Simulation summary

HSE06 gives SnSi₁₁ (R3) (+4.5% (0001) biaxial strain) (remark: doubtful: the step to a band edge, which was taken from another method's bands, may not hold here) a computed smallest direct gap of 0.685 eV.
HSE06 gives Mg₂CrMoO₈ (Amm2) (remark: doubtful: the run may have ended in a false, metastable or unconverged electronic or spin state) a computed smallest direct gap of 3.889 eV.
LDA predicts that ZrSSe (P3m1) has a computed smallest direct gap of 1.110 eV.
When unstrained SiC (3C, F-43m) is measured, the smallest direct gap is 6.0 eV (298 K). HSE06@PBE predicts that 14H-carborundum (-1.2% (0001) biaxial strain) has a computed smallest direct gap of 3.979 eV.
PBE predicts that Sr₂HfPbO₆ (Amm2) (constrained to the Sr₂HfTiO₆ lattice) has a computed smallest direct gap of 2.863 eV.
In the lab, MgZn2O3 (alloy, P63mc) shows a band gap of 3.99 eV (film, optical transmission). PBEsol predicts that MgZn₂O₃ (P3m1) (ordered, space group P3m1, 33% unlike pairs) has a computed smallest direct gap of 1.205 eV.
HSE06@PBE predicts that Na₃NbO₈ (I4̄2m) (+2% (001) biaxial strain) has a computed smallest direct gap of 5.075 eV.
Measurements on ZrO2 (monoclinic, P21/c) find a smallest direct gap of 5.3 eV (electron energy loss spectroscopy). r2SCAN predicts that zirconium(IV) oxide (C2/m) has a computed smallest direct gap of 5.208 eV.
HSE06@PBE gives HfSnSi2O8 (Pm) (+1% biaxial strain in the (001) plane) a computed smallest direct gap of 4.260 eV.
PBEsol predicts that NaTaS3 (R3c) has a computed smallest direct gap of 0.791 eV.
HSE06@PBE predicts that HfSiO4 (Fmmm) has a computed smallest direct gap of 5.963 eV.
WC predicts that Sr₂HfSnO₆ (I4/m) (+2% [110] uniaxial strain) has a computed smallest direct gap of 4.359 eV.